Calculated properties

compound  symmetry  system  theory  remark  volume [Å³ per atom]  expt.
Al2PdCaGe  #107  -  DFT-r2SCAN  -  19.0  -
NiZn7Pt  #42  -  r2SCAN+rVV10  -  13.3  -
Pt3RuY2Si4  #115  -  r2SCAN+rVV10  -  16.7  -
Mn2C  #58  -  DFT-r2SCAN  -  10.6  -
Ga2Ir4Sr4SiGe  #107  -  DFT-PBEsol  -  22.6  -
1T-niobium(IV) telluride  -  [11-20] axis strained uniaxially by -1.6%  optB88-vdW  -  28.5  unstrained NbTe2 (C2/m): volume = 26.20 Å³/atom (diffraction)
Ga2BeTe4  #82  +1% (001) biaxial strain  DFT-PBEsol  -  28.1  -
SnCu2S2Te  #44  -  DFT-PBEsol  -  22.1  -
CuSr2O2I  #166  -2.4% (0001) biaxial strain  DFT (LDA)  -  21.9  -
Al2Hf5N3  #166  -  DFT-PBEsol  -  14.6  -
Y2Ba2O5  #12  -  DFT-r2SCAN  -  17.4  -
RhMgCa2O6  #148  -1.2% (0001) biaxial strain  DFT-PBEsol  not the ground state; doubtful  11.1  -
Ru2MgCa2  #71  -  DFT-PBEsol  -  21.3  -
cadmium zirconate (CdZrO3)  #62  at 20 gigapascals  DFT-HSE06  -  11.5  -
germanium(IV) oxide (GeO2)  #225  -  SevenNet-l3i5 (machine-learned potential)  -  9.5  GeO2 (P42/mnm): volume = 9.20 Å³/atom (diffraction)
C4H8N2O2Te  P-1  -  rVV10  -  10.2  -
Ni2Co2Ti3ZrGe4  #6  at 4.5 gigapascals  r2SCAN+rVV10  -  13.6  -
Zn3Mg3Se4Te2  #156  -  AM05  -  26.6  -
GaRu5Hf4  #123  -  DFT-PBEsol  -  15.9  -
TiCsSe2  #15  -2% (100) biaxial strain  PET-OMat-S (machine-learned potential)  -  36.7  -
Sn5S2SeTe2  R-3m  -0.8% biaxial strain in the (0001) plane  PET-OMAD-S (machine-learned potential)  -  26.8  -
NbVPt14  Imm2  -  DFT-PBEsol  -  15.0  -
Ge4SeTe3  Pmc21  -  r2SCAN+rVV10  -  26.3  -
Al3ScGa2N4P2  #8  -1% (001) biaxial strain  DFT-PBEsol  -  14.1  -